Simulation summary

According to LDA, Hf2ZrTiSi8 (C222, #21) has a density of states N(E) averaged over approximately EF ± 0.4 eV of 0.353 states/eV per atom.

At the r2SCAN level, HfZr3Co4Ni4In4 (P-43m) shows a density of states N(E) averaged over approximately EF ± 0.4 eV of 0.287 states/eV per atom, a degree of spin polarisation around EF of 37.42 %, a maximum local spin moment of 1.590 Bohr magnetons and an enthalpy of mixing ΔH_mix from the F-43m end members HfCoNiIn and ZrCoNiIn of 0.107 meV/atom.

At the r2SCAN+rVV10 level, Sc3Ge4 (Cmcm, #63) shows a density of states N(E) averaged over approximately EF ± 0.4 eV of 0.330 states/eV per atom.

According to BLYP, ruthenium incorporated on the indium sublattice (Ru_{In}) in fluorite-type PtIn2 (on 1 of 16 sublattice sites) has a density of states N(E) averaged over approximately EF ± 0.4 eV of 0.428 states/eV per atom.

According to MGGAC, Ni has a density of states N(E) averaged over approximately EF ± 0.4 eV of 1.113 states/eV per atom, a degree of spin polarisation around EF of -75.91 % and a maximum local spin moment of 0.771 Bohr magnetons. Experimentally, Ni (Fm-3m) has an ordered moment of 0.6 μB (for Ni, reduced to saturation at 0 K).

According to HSE06, a neutral carbon vacancy (V_{C}) (next to 1 C) in Si2C (P2/m, #10) (simulation box of 24 atoms) has a density of states N(E) averaged over approximately EF ± 0.4 eV of 0.136 states/eV per atom.

At the r2SCAN-L level, Ag4Cu2Ni3 (Cm, #8) shows a density of states N(E) averaged over approximately EF ± 0.4 eV of 0.843 states/eV per atom, a degree of spin polarisation around EF of -22.44 % and a maximum local spin moment of 0.320 Bohr magnetons.

At the rMS-RPBEl level, a neutral palladium vacancy (V_{Pd}) in Ti2Pt2Pd (P4/mbm, #127) (simulation box of 30 atoms) shows a density of states N(E) averaged over approximately EF ± 0.4 eV of 0.658 states/eV per atom.

At the HSE06 level, copper incorporated on the gold sublattice (Cu_{Au}) in Be12Au (I4/mmm, #139) (on 1 of 4 sublattice sites) shows a density of states N(E) averaged over approximately EF ± 0.4 eV of 0.200 states/eV per atom.

At the HSE06 level, Cu substituting for Ag (next to 10 Ag and 2 Sn) in Ag8Sn (I4/mmm) (1 in 24) shows a density of states N(E) averaged over approximately EF ± 0.4 eV of 0.236 states/eV per atom.

According to r2SCAN, Nb has a density of states N(E) averaged over approximately EF ± 0.4 eV of 1.376 states/eV per atom.

According to r2SCAN+SOC, Pb substituting for V in A15 V3Ir (Pm-3n) (1 in 24) has a density of states N(E) averaged over approximately EF ± 0.4 eV of 0.736 states/eV per atom.

At the PBEsol level, zinc incorporated on the gallium sublattice (Zn_{Ga}) in La2Ni2Ga (C2/c, #15) (on 1 of 6 sublattice sites) shows a density of states N(E) averaged over approximately EF ± 0.4 eV of 0.749 states/eV per atom.

At the PBEsol level, ruthenium incorporated on the nickel sublattice (Ru_{Ni}) in L12 Ni3Fe (on 1 of 24 sublattice sites) shows a density of states N(E) averaged over approximately EF ± 0.4 eV of 0.929 states/eV per atom, a degree of spin polarisation around EF of -46.19 % and a maximum local spin moment of 2.861 Bohr magnetons.

At the LDA level, Ti5CuSb2 (I4/mcm) shows a density of states N(E) averaged over approximately EF ± 0.4 eV of 1.216 states/eV per atom.

According to optPBE-vdW, iodine incorporated on the sulfur sublattice (I_{S}) (next to 3 W) in WMoS2Te2 (P21/m, #11) (on 1 of 8 sublattice sites) has a density of states N(E) averaged over approximately EF ± 0.4 eV of 0.386 states/eV per atom.

According to HSE12s, Zn substituting for Sn in Pd6AlSn2 (P-62m) (25% Zn) has a density of states N(E) averaged over approximately EF ± 0.4 eV of 0.289 states/eV per atom.

According to r2SCAN, a neutral palladium-on-indium antisite (Pd_{In}) (next to 5 In and 6 Pd) in PdIn (C2/m, #12) (simulation box of 30 atoms) has a density of states N(E) averaged over approximately EF ± 0.4 eV of 0.381 states/eV per atom.

At the MGGAC level, Ti2VCN2 (I4mm) shows a density of states N(E) averaged over approximately EF ± 0.4 eV of 0.468 states/eV per atom.

According to rev-vdW-DF2, Ti3Ir (Fm-3m) has a density of states N(E) averaged over approximately EF ± 0.4 eV of 1.485 states/eV per atom.

At the PBEsol level, molybdenum incorporated on the aluminum sublattice (Mo_{Al}) (site 2 of 2) in D022 TiAl3 (on 1 of 27 sublattice sites) shows a density of states N(E) averaged over approximately EF ± 0.4 eV of 0.502 states/eV per atom.

According to LDA, platinum incorporated on the iridium sublattice (Pt_{Ir}) in IrAl6Si2 (P31m, #157) (on 1 of 6 sublattice sites) (remark: doubtful) has a density of states N(E) averaged over approximately EF ± 0.4 eV of 0.273 states/eV per atom.

At the HISS level, neutral interstitial hydrogen (H_{i}) in Mg14YSc (P4/mmm, #123) (simulation box of 64 atoms) shows a density of states N(E) averaged over approximately EF ± 0.4 eV of 0.406 states/eV per atom.

At the r2SCAN level, a neutral yttrium-on-cobalt antisite (Y_{Co}) (next to 1 Co) in Y3Co3In (Cmcm, #63) (simulation box of 42 atoms) shows a density of states N(E) averaged over approximately EF ± 0.4 eV of 0.786 states/eV per atom, a degree of spin polarisation around EF of -23.92 %, a total spin magnetic moment of the cell of 13.52 Bohr magnetons and a maximum local spin moment of 1.647 Bohr magnetons.